{"compound": "In5PdY3", "space_group": "P-62m", "method": "MACE-MPA-0 (machine-learned potential)", "atomic volume [Å^3/atom]": 24.6}
{"compound": "C2H2N2O", "space_group": "Pnma", "system": "2 GPa", "method": "r2SCAN+D3(BJ)-ATM", "atomic volume [Å^3/atom]": 9.7}
{"compound": "Sn4N", "space_group": "Cmce", "method": "r2SCAN meta-GGA", "atomic volume [Å^3/atom]": 22.8}
{"compound": "YLaGeN2O2", "space_group": "P3m1", "method": "SevenNet-0 (machine-learned potential)", "atomic volume [Å^3/atom]": 17.3}
{"compound": "InCuCa2O3S", "space_group": "P4/nmm", "method": "DFT (PBEsol)", "atomic volume [Å^3/atom]": 14.9}
{"compound": "BeSe2", "space_group": "Pnnm", "system": "4 GPa", "method": "GFN1-xTB (tight binding)", "atomic volume [Å^3/atom]": 16.4}
{"compound": "Al2Au2Ba", "space_group": "P4/nmm", "system": "0.5 GPa", "method": "DFT (PBEsol)", "atomic volume [Å^3/atom]": 22.1}
{"compound": "AgInAl5", "space_group": "P4/mmm", "method": "DFT (PBEsol)", "atomic volume [Å^3/atom]": 19.0}
{"compound": "C10H10Cl4N2Pt", "space_group": "C2/m", "system": "at 1.5 GPa", "method": "r2SCAN+D3(BJ)", "atomic volume [Å^3/atom]": 10.7, "measured": "C10H10Cl4N2Pt (C2/m) at ambient pressure: volume = 11.74 Å³/atom (173 K, diffraction)"}
{"compound": "CdI2-type VTe2", "system": "antiferromagnetic order between adjacent (10-10) planes", "method": "rev-vdW-DF2", "atomic volume [Å^3/atom]": 24.7, "measured": "VTe2 (C2/m): volume = 24.47 Å³/atom (diffraction)"}
{"compound": "tetragonal PtS", "system": "(001) biaxial strain, ε = +1.5%", "method": "DFT (PBEsol)", "atomic volume [Å^3/atom]": 18.6, "measured": "unstrained PtS (P42/mmc): volume = 18.36 Å³/atom (diffraction)"}
{"compound": "Hg3BeTe4", "space_group": "P-4m2", "method": "DFT (PBEsol)", "atomic volume [Å^3/atom]": 31.1}
{"compound": "C4F6", "space_group": "R-3m", "system": "at 6 GPa", "method": "DFT-LDA", "atomic volume [Å^3/atom]": 9.8}
{"compound": "CoIr3", "space_group": "C2/m", "system": "parallel magnetic moments", "method": "DFT (PBEsol)", "atomic volume [Å^3/atom]": 13.2}
{"compound": "CrTi3HfC5", "space_group": "R3m", "method": "r2SCAN meta-GGA", "atomic volume [Å^3/atom]": 10.2}
{"compound": "Co2AgCu", "space_group": "P4mm", "method": "PET-OMat-S (machine-learned potential)", "atomic volume [Å^3/atom]": 12.9}
{"compound": "In2Mg3O6", "space_group": "R3m", "method": "AM05", "atomic volume [Å^3/atom]": 12.8}
{"compound": "Ir10CrV", "space_group": "Imm2", "method": "r2SCAN meta-GGA", "atomic volume [Å^3/atom]": 13.9}
{"compound": "SnZnAgNaS4", "space_group": "I-4", "system": "(100) biaxial strain, ε = +3%", "method": "PET-OMAD-S (machine-learned potential)", "atomic volume [Å^3/atom]": 23.5}
{"compound": "Mo5Ti", "space_group": "Cmmm", "method": "vdW-DF3-opt1", "atomic volume [Å^3/atom]": 15.4}
{"compound": "ordered CdHf0.5Ti0.5O3", "space_group": "R3", "system": "-1.5% strain applied along the [0001] axis", "method": "N12", "atomic volume [Å^3/atom]": 12.2}
{"compound": "AgCsSe", "space_group": "Cmcm", "method": "PET-MAD-S 1.6+D3(BJ) (machine-learned potential)", "atomic volume [Å^3/atom]": 38.8}
{"compound": "Sc3AsSeS", "space_group": "Imm2", "system": "-1.5% biaxial strain in the (001) plane", "method": "MS-B86bl", "atomic volume [Å^3/atom]": 19.5}
{"compound": "Hf6RuTeSe", "space_group": "P-6", "method": "HSE06 hybrid DFT", "atomic volume [Å^3/atom]": 20.1}
{"compound": "La3Li2Sn2", "space_group": "Immm", "system": "+1.2% biaxial strain in the (001) plane", "method": "PET-MAD-S 1.6 (machine-learned potential)", "atomic volume [Å^3/atom]": 29.4}
{"compound": "InPt4La2Si3", "space_group": "P-4m2", "system": "(001) biaxial strain, ε = -1%", "method": "r2SCAN meta-GGA", "atomic volume [Å^3/atom]": 19.2}
{"compound": "P4S9", "space_group": "P21/c", "system": "+2% uniaxial strain along [100]", "method": "PET-OMAD-S+D3(BJ) (machine-learned potential)", "atomic volume [Å^3/atom]": 22.2, "measured": "unstrained P4S9 (P21/c): volume = 25.03 Å³/atom (diffraction)"}
{"compound": "Ga4AuPt3", "space_group": "P4/mmm", "method": "BEEF-vdW", "atomic volume [Å^3/atom]": 16.2}
{"compound": "CdGePSb", "space_group": "Pc", "system": "P1 ordering, 50% unlike pairs", "method": "r2SCAN meta-GGA", "atomic volume [Å^3/atom]": 26.9}
{"compound": "MoRh8", "space_group": "I4/mmm", "system": "-3% biaxial strain in the (001) plane", "method": "DFT (PBEsol)", "atomic volume [Å^3/atom]": 13.3}
{"compound": "ordered CaAl0.5Ga0.5N", "space_group": "P4mm", "method": "DFT (PBEsol)", "atomic volume [Å^3/atom]": 15.6}
{"compound": "Sr4SbAsBr2", "space_group": "I-4m2", "method": "DFT-LDA", "atomic volume [Å^3/atom]": 31.9}